DFT results

At the GGA-PBEsol level, orthorhombic SnCs (Cmcm) shows a ΔE$_{f}$ of -0.2 eV/atom. At the HSE06 level, rhombohedral ZnHgSeTe (R3m) shows a calculated E$_{gap}$ of 0.3 eV. According to r²SCAN, L12 Ga$_{3}$Sc (Pm-3m) (-2.25% biaxial strain in the (111) plane, other dimensions held) has a frequency of the lowest Γ-point optical mode (negative values denote imaginary frequencies) of 134.9 cm^-1. At the PET-MAD-S 1.6+D3(BJ) (machine-learned potential) level, β-H$_{2}$CdO$_{2}$ (-2.4% biaxial strain in the (0001) plane) shows an E(ε) − E(0) of 5.636 meV per atom and an average in-plane stress (tensile positive) of -3.939 GPa. At the GGA-PBEsol level, tetragonal Li$_{2}$CaGeO$_{4}$ (lithium calcium germanate) (I-42m) (+3% biaxial strain in the (001) plane) shows a strain along the (001) plane normal of -3.669 %. At the r²SCAN level, rock salt scandium monosulfide (Fm-3m) (at 8 GPa) shows a cell volume per atom of 17 Å³ per atom. Experiment gives ScS (Fm-3m) at ambient pressure a volume of 17.23 Å³/atom (diffraction). According to GGA-PBE, trigonal Cs$_{3}$BrCl$_{2}$ (P-3m1) has a cell volume per atom of 39 Å³ per atom. According to LDA, half-Heusler MgLiP has a cell volume per atom of 17 Å³ per atom. At the vdW-DF-C09 level, trigonal Ag$_{2}$CdS$_{2}$ (P-3m1) shows a shear modulus (VRH average) of 11.14 GPa, a VRH-averaged elastic modulus E of 32.08 GPa, an elastic constant C$_{11}$ of 100.2 GPa, an elastic constant C$_{12}$ of 97.26 GPa, an elastic constant C$_{13}$ of 75.32 GPa and an elastic constant C$_{33}$ of 111.3 GPa. At the GGA-PBEsol level, tetragonal Sn$_{3}$Cu (P4/mmm) shows a ΔE$_{f}$ of 0.1 eV/atom. According to rVV10, KTaO3 (Pm-3m) (-3% uniaxial strain along [001]) has a cell volume per atom of 13 Å³ per atom. As measured, unstrained KTaO3 (Pm-3m) has a volume of 12.69 Å³/atom (298 K, diffraction). At the GGA-PBEsol level, B2 W$_{0.5}$Mo$_{0.5}$ shows a compression modulus of 304 GPa.